TiZr₆N₇ (No. 166) (biaxially strained by +1% in the (0001) plane) was studied in LDA, where its mean atomic volume equals 11.4 Å3/atom.
Within PET-MAD-S 1.6 (machine-learned potential), Cu6TaNbTe8 (P-42m) (-1.6% biaxial strain in the (110) plane) is found to have a mean atomic volume of 25.9 Å3/atom.
AlB₃N₄ (No. 25) (under 4.5 GPa pressure) was studied in GFN1-xTB (tight binding), where its mean atomic volume equals 9.6 Å3/atom.
Within PET-OMat-S (machine-learned potential), AgZr₂C (No. 194) (biaxially strained by -1% in the (0001) plane) is found to have a mean atomic volume of 17.2 Å3/atom.
Ba2Mn2NiF10 (C2/m) was studied in PBE+U, where its mean atomic volume equals 14.7 Å3/atom.
erbium orthoniobate (No. 119) was studied in PET-OMat-S (machine-learned potential), where its mean atomic volume equals 14.9 Å3/atom.
As measured, unstrained Ni2La3B2N3 (I4/mmm) has a volume of 14.38 Å³/atom (diffraction). Ni₂La₃B₂N₃ (No. 139) (biaxially strained by -2.4% in the (001) plane) was studied in LDA, where its mean atomic volume equals 13.2 Å3/atom.
Within PET-OMat-S (machine-learned potential), HfZrNi2Si4 (Pm) (+1.5% biaxial strain in the (001) plane) is found to have a mean atomic volume of 14.5 Å3/atom.
Al5N2P3 (Imm2) was studied in GGA-PBEsol, where its mean atomic volume equals 15.6 Å3/atom.
Measurements on Ru (P63/mmc) find a volume of 13.55 Å³/atom (diffraction). Within GGA-PBE, hcp elemental ruthenium is found to have a mean atomic volume of 13.7 Å3/atom.
Within GGA-PBEsol, CdPbTe₂ (No. 123) (under 1.5 GPa pressure) is found to have a mean atomic volume of 30.4 Å3/atom.
As measured, ZnS (P63mc) has a volume of 19.81 Å³/atom (diffraction). zinc monosulfide (No. 194) was studied in GGA-PBEsol, where its mean atomic volume equals 16.0 Å3/atom.
TaLi₂AsO₆ (No. 148) was studied in revTPSS, where its mean atomic volume equals 9.7 Å3/atom.
Within MACE-MPA-0 (machine-learned potential), TiZrSn₂O₆ (No. 25) (remark: doubtful: it relaxed to a cell whose proportions differ from the given one's by over 8%) is found to have a mean atomic volume of 15.0 Å3/atom.
In experiments on unstrained GaAs (F-43m), the volume is 22.59 Å³/atom (diffraction). Within r²SCAN, WZ gallium monoarsenide (under uniaxial strain of -1.5% in the [11-20] direction) is found to have a mean atomic volume of 22.7 Å3/atom.
Within GGA-PBEsol, ZrTiO4 (I-4m2) (+2% biaxial strain in the (001) plane) is found to have a mean atomic volume of 13.0 Å3/atom.